Simulation summary

crystal, space group, case, method, result, experiment
InAlO3, "R32, no. 155", "substitutional Cd on the In site, site fraction 1/8", DFT-PBEsol, cell length a 5.202 Å; lattice parameter c 13.60 Å; average bond length at the dopant site (6 nearest neighbors) 2.268 Å; per-atom volume change ΔV/V0 0.362 %, -
Y2CH2, "P-3m1, no. 164", "substitutional Si on the C site, site fraction 1/6", DFT-r2SCAN, cell length a 3.731 Å; lattice parameter c 6.035 Å; average bond length at the dopant site (6 nearest neighbors) 2.733 Å; per-atom volume change ΔV/V0 4.234 %, -
CdZnO2, P3m1, "N substituting for O (next to 1 Cd and 3 Zn), 1 in 18", DFT-PBEsol, cell length a 3.378 Å; lattice parameter c 5.628 Å; average bond length at the dopant site (4 nearest neighbors) 2.020 Å; per-atom volume change ΔV/V0 -0.200 %, -
Ag2In3, "P-3m1, no. 164", -, DFT-PBEsol, cell length a 4.693 Å; lattice parameter c 5.837 Å, -
Ge2Si3, "C2/m, no. 12", -, DFT-PBE, cell length a 13.09 Å; b-axis lattice constant 3.947 Å; lattice parameter c 9.668 Å; crystallographic density Dx 3.506 g/cm³; ⟨dNN⟩ 2.396 Å; angle between the a and c axes of the conventional cell 119.5 degrees, -
Co2Al5, C2/m, -, DFT (LDA), cell length a 11.64 Å; b-axis lattice constant 2.670 Å; lattice parameter c 6.226 Å; crystallographic density Dx 4.545 g/cm³; ⟨dNN⟩ 2.451 Å; angle between the a and c axes of the conventional cell 107.3 degrees, Co2Al5 (P63/mmc): density = 4.329 g/cm³ (X-ray)
GaBAs2, "R3m, no. 160", "substitutional Si on the Ga site, site fraction 1/7", DFT-PBEsol, cell length a 3.672 Å; average bond length at the dopant site (4 nearest neighbors) 2.339 Å; per-atom volume change ΔV/V0 -0.965 %, -
Zn4SSe3, "Cm, no. 8", "substitutional As on the Se site (site 3 of 4), 16.7% As-doped", DFT-r2SCAN, cell length a 13.48 Å; b-axis lattice constant 7.952 Å; lattice parameter c 6.864 Å; average bond length at the dopant site (4 nearest neighbors) 2.412 Å; per-atom volume change ΔV/V0 -0.308 %, -
Cs3NbO8, "I-42m, no. 121", -, DFT-r2SCAN, cell length a 7.438 Å; lattice parameter c 8.280 Å, a = 7.395 Å (powder X-ray diffraction)
HfSiC2, "P3m1, no. 156", "substitutional Ga on the Si site (site 2 of 2), site fraction 1/8", DFT-PBEsol, cell length a 3.329 Å; lattice parameter c 10.89 Å; per-atom volume change ΔV/V0 0.894 %, -
CoNi2Al3, "P-3m1, no. 164", -, DFT-PBEsol, cell length a 4.031 Å; lattice parameter c 4.941 Å, -
LaB4C2, Amm2, -, DFT-PBE, cell length a 3.963 Å; b-axis lattice constant 6.005 Å; lattice parameter c 5.676 Å, -